With LDA, we obtain for monoclinic Al2 Ga1 Li3 O6(1 0 0) surface (C2/m, #12) (8.7 Å thick film) an electron affinity of 2.98 eV.
Calculations on a 2D sheet of S4 Se3 Te1 Zr4 with PBEsol yield an ionization energy of 5.53 eV.
With PBE, we obtain for cubic Al1 Zr3 (Pm-3m, #221) a volume of 21.0 Å³/atom. In experiments on it, the volume is 21.18 Å³/atom (diffraction).
Calculations on the (11-20) surface of MgZn3S2Se2 (P3m1) (9.8 Å film) with HSE06@PBE yield a calculated band gap of 3.31 eV.
Calculations on cubic Li1 Na1 Se1(1 1 0) surface (F-43m, #216) (9.2 Å thick film) with SCAN (remark: doubtful: it includes the strain energy of another functional's geometry) yield a surface energy of 0.36 J/m2.
Calculations on a neutral nitrogen vacancy (VN) (next to 1 Al and 3 In) in rhombohedral Al1 In1 N2 (R3m, #160) (28 atoms per supercell, pure elements as reference) with PET-OMAD-S (machine-learned potential) yield a formation energy of 1.08 eV.
With LDA, we obtain for a 2D sheet of rhombohedral Bi2 Ge1 S2 Te2 (R3m, #160) (layer number N = 1) (remark: doubtful) an electron affinity of 5.33 eV.
With WC, we obtain for a 2D sheet of In2 S1 Se1 an ionization energy of 6.07 eV.
Calculations on orthorhombic Cl2 Zn1(0 1 0) surface (Pna2₁, #33) (15.6 Å thick film) with PBEsol yield an ionization energy of 7.54 eV.
Calculations on an antimony-on-germanium substitution (SbGe) (next to 1 Se and 5 Te) in monoclinic Ge2 Se3 Sn4 Te3 (Pm, #6) (1/4 substitution) with PBE yield a calculated gap between filled and empty levels of 0.000 eV.
With PBEsol, we obtain for Föppl-structure LiO a formation energy of -1.49 eV/atom. Experiment gives it a formation enthalpy of -633 kJ/mol for Li2O2 (298 K).
Calculations on an arsenic-on-selenium substitution (AsSe) in monoclinic S5 Sb4 Se1 (P2₁/m, #11) (1/4 substitution) with PET-OMat-S (machine-learned potential) yield a substitution energy of 1.05 eV.
With r2SCAN, we obtain for orthorhombic Hf1 Si2 Zr1(0 1 0) surface (Pmc2₁, #26) (5.2 Å thick film) a density of states within about 0.2 eV of the Fermi level of 0.920 states/eV per atom.
Calculations on a scandium-on-niobium substitution (ScNb) in hexagonal Mo1 Nb1 S4 (P-6m2, #187) (1/4 substitution) with PBE+D3(BJ) yield a lattice constant a of 3.249 Å, a lattice constant c of 11.97 Å, a mean distance from the doped site to its 6 nearest neighbours of 2.508 Å and a change in volume per atom of 1.651 %.
With PBEsol, we obtain for trigonal Co2 Ir1 (P-3m1, #164) (at a (0001) biaxial strain of -0.8%) a density of states within about 0.4 eV of the Fermi level of 1.075 states/eV per atom, a spin polarisation near the Fermi level of -20.16 % and a largest spin moment on one atom of 1.641 μB.
With CHGNet 0.3.0+D3(BJ) (machine-learned potential), we obtain for monoclinic Al2 As1 Ga2 P2 Sb1(0 1 0) surface (Cm, #8) (8.0 Å thick film) a surface energy of 0.62 J/m2.
With CHGNet 0.3.0 (machine-learned potential), we obtain for orthorhombic As1 P1 Ta2(0 1 0) surface (Imm2, #44) (5.1 Å thick film) a surface energy of 1.57 J/m2.
Calculations on a lithium-on-zinc substitution (LiZn) in kesterite-type Cu₂ZnGeTe₄ (1/5 substitution) with r²SCAN+rVV10 (remark: doubtful) yield a substitution energy of -0.68 eV.
Calculations on S substituting for Br in H2Cd2O2BrCl (P3m1) (11.1% S) with PBEsol yield a net spin moment of the cell of 1 μB and a largest spin moment on one atom of 0.403 μB.
With PBEsol, we obtain for tetragonal Cr2 Tl1(1 0 0) surface (I4/mmm, #139) (4.5 Å thick film) (remark: doubtful) a density of states within about 0.2 eV of the Fermi level of 0.965 states/eV per atom.
With PBEsol, we obtain for a 2D sheet of B4 C2 Se1 Te1 (remark: doubtful: the cell and its end members may not have kept one structure) an energy of mixing from B2CTe and B2CSe as such sheets of -0.522 meV/atom.
Calculations on Se substituting for As in Al2PAs (P-4m2) (1 in 8) with LDA yield a lattice constant a of 3.898 Å, a lattice constant c of 5.563 Å, a mean distance from the doped site to its 4 nearest neighbours of 2.516 Å and a change in volume per atom of -0.329 %.
Calculations on the (001) surface of TiB (Pnma) (4.5 Å film) with PBEsol yield a surface energy of 3.33 J/m2.
Calculations on trigonal Al2 Ge2 Y1(11-20) surface (P-3m1, #164) (6.4 Å thick film) with LDA yield a work function of 4.11 eV.